{"compound": "Co2MnSn", "space_group": "Fm-3m", "experimental value": "a = 5.989 Å (L2_1 (Heusler))", "method": "rVV10", "lattice constant a [Å]": 6.014}
{"compound": "Mo3Sb7", "space_group": "Im-3m", "experimental value": "a = 9.569 Å (cubic Ir3Ge7-type, 300 K, powder X-ray diffraction)", "method": "B3LYP", "lattice constant a [Å]": 9.730}
{"compound": "CuFeS2", "space_group": "I-42d", "experimental value": "a = 5.25 Å (chalcopyrite, 298 K)", "method": "DFT (r2SCAN)", "lattice constant a [Å]": 5.265, "lattice constant c [Å]": 10.409}
{"compound": "CsCdAuS2", "space_group": "Cmme", "experimental value": "a = 6.583, b = 14.055, c = 6.037 Å (diffraction, on the paper's own axes)", "method": "optB86b-vdW", "lattice constant a [Å]": 6.558, "lattice constant b [Å]": 13.864, "lattice constant c [Å]": 6.108}
{"compound": "rhombohedral YFe3", "space_group": "R-3m", "experimental value": "a = 5.133, c = 24.6 Å (PuNi3 type)", "method": "HSE06+D3", "lattice constant a [Å]": 5.232, "lattice constant c [Å]": 24.426}
{"compound": "AuBe5-type ZrNi5", "space_group": "F-43m", "experimental value": "a = 6.707 Å (AuBe5 type, powder)", "method": "DFT (LDA)", "lattice constant a [Å]": 6.539}
{"compound": "AlB2-type HfB2", "space_group": "P6/mmm", "experimental value": "a = 3.141, c = 3.47 Å (ZrB2 type, hexagonal, X-ray diffraction)", "method": "r²SCAN0", "lattice constant a [Å]": 3.131, "lattice constant c [Å]": 3.474}
{"compound": "titanite-type CaSi2O5", "space_group": "C2/c", "experimental value": "a = 6.342 Å (single crystal, single-crystal X-ray diffraction at room pressure, on the paper's own axes)", "method": "DFT (r2SCAN)", "lattice constant a [Å]": 6.354, "lattice constant b [Å]": 8.391, "lattice constant c [Å]": 6.560}